Task: estimate the PBE+D3(BJ) result for B1 AgCl (rock-salt (B1) input geometry).
Answer: mean atomic volume 21.2 A^3/atom
Experimentally, it has a volume of 21.33 Å³/atom (diffraction).

Task: estimate the DFT-LDA result for graphite (C) [P63/mmc] (-1.6% biaxial strain in the (0001) plane).
Answer: mean atomic volume 8.2 A^3/atom
In experiments on unstrained C (P63/mmc), the volume is 8.82 Å³/atom (diffraction).

Task: estimate the RPBE result for B2 AlRu [Pm-3m] (at 2.5 GPa).
Answer: mean atomic volume 13.6 A^3/atom
When AlRu (Pm-3m) at ambient pressure is measured, the volume is 13.39 Å³/atom (diffraction).

Task: estimate the PET-OMat-S (machine-learned potential) result for In5Sn [C2/m] (-1.5% biaxial strain parallel to (010)) (remark: doubtful: it relaxed to a cell whose proportions differ from the given one's by over 8%).
Answer: mean atomic volume 27.4 A^3/atom

Q: What does DFT (PBE) give for AgGdHgPt [F-43m]?
A: The mean atomic volume is 21.2 A^3/atom.

Task: estimate the DFT-LDA result for Ge3Si4Sn3 [Imm2].
Answer: mean atomic volume 23.8 A^3/atom

Q: What does MACE-MPA-0 (machine-learned potential) give for MoO4Ta [P21/c]?
A: The mean atomic volume is 11.4 A^3/atom.

Q: What does PET-OMat-S (machine-learned potential) give for As3Ga4P [P3m1] (at 1.5 GPa)?
A: The mean atomic volume is 22.5 A^3/atom.

Q: What does DFT (PBEsol) give for NbO5Ta [Pmn21] (under uniaxial strain of -1.5% in the [001] direction)?
A: The mean atomic volume is 13.8 A^3/atom.

Q: What does DFT-LDA give for GeLiPt2 [Fm-3m]?
A: The mean atomic volume is 13.3 A^3/atom.

Q: What does DFT (PBE) give for V10BGe6 [P-31m]?
A: The mean atomic volume is 13.4 A^3/atom.

Q: What does revPBE+D3(BJ) give for OSn [Pmn21] (remark: doubtful: it relaxed to a cell whose proportions differ from the given one's by over 8%)?
A: The mean atomic volume is 17.6 A^3/atom.
When OSn (P4/nmm) is measured, the volume is 17.46 Å³/atom (diffraction).

Q: What does Stillinger-Weber (force field) give for wurtzite HgTe [P63mc] (+1.2% biaxial strain parallel to (11-20))?
A: The mean atomic volume is 34.1 A^3/atom.
Measurements on unstrained HgTe (F-43m) find a volume of 33.70 Å³/atom (diffraction).

Task: estimate the DFT (PBE) result for Ga2MnSe4 [I-42m].
Answer: mean atomic volume 25.5 A^3/atom
As measured, Ga2MnSe4 (I-4) has a volume of 24.76 Å³/atom (diffraction).

Q: What does MEAM (force field) give for Fe5Ni [R-3m]?
A: The mean atomic volume is 13.6 A^3/atom.

Task: estimate the DFT (PBEsol) result for GeSb2SnTe5 [P1].
Answer: mean atomic volume 30.9 A^3/atom